| compound | space group | system | functional | remark | result | experimental value |
|---|---|---|---|---|---|---|
| Li2CuTeS3I | Cm | -1% biaxial strain in the (010) plane | GGA-PBEsol | - | m_h* (harmonic average over directions) 0.803 m₀ | - |
| Nb3Co3SnGeSi2 | Pm | -1% uniaxial strain along [100] | r²SCAN | - | longest Co–neighbour distance in the first coordination sphere 2.605 Å; mean ε_trans 0.371 % | - |
| Pb3HfTi2O9 | Cmmm | - | MACE-MPA-0 (machine-learned potential) | without LO-TO splitting | ω_max(Γ) 797 cm⁻¹ | - |
| cubic Rb2S | - | at 1.5 GPa | optB88-vdW | - | calculated direct band gap 2.536 eV | - |
| hcp In | P63/mmc | - | DFT-LDA | - | DOS within ~0.2 eV of E_F 0.471 states/eV per atom | - |
| NbTaRuCo5 | Pmm2 | at 2.5 GPa | r²SCAN | - | calculated E_gap 0.00 eV | - |
| zircon-type LuPO4 | I41/amd | - | GGA-PBEsol | - | V/N 11.2 Å³ per atom | volume = 11.44 Å³/atom (298 K, diffraction) |
| TiV2 | Fd-3m | +1.5% uniaxial strain along [111] | MS2 | - | DOS within ~0.2 eV of E_F 2.642 states/eV per atom | - |
| NbWAs2P2 | Cm | - | TPSS | - | DOS within ~0.2 eV of E_F 0.464 states/eV per atom | - |
| B1 GeC | - | - | PET-OMAD-S (machine-learned potential) | - | B_0 177 GPa | - |
| Ca2TiSiO6 | P4/mmm | -1.5% uniaxial strain along [001] | MACE-MPA-0 (machine-learned potential) | - | energy difference ΔE with respect to the unstrained lattice 2.009 meV/atom; stress along the uniaxial loading direction (positive for tension) -4.159 GPa | - |
| InAlO3 | R32 | - | GW (G₀W₀@PBE) | - | calculated E_gap 3.97 eV | - |
| PbSi2 | C2/m | on the lattice of SnSi2 | MS2 | doubtful | DOS within ~0.2 eV of E_F 0.030 states/eV per atom | - |
| VAsBr | - | two-dimensional crystal, on the lattice of TaAsBr | GGA-PBEsol | - | calculated E_gap 0.00 eV | - |
| high quartz (SiO2) | - | -0.75% biaxial strain in the (10-10) plane | Tersoff (force field) | - | V/N 14.2 Å³ per atom | unstrained SiO2 (P6222): volume = 13.23 Å³/atom (diffraction) |
| MgSe | P63mc | - | PET-MAD-S 1.6 (machine-learned potential) | - | V/N 26.4 Å³ per atom | - |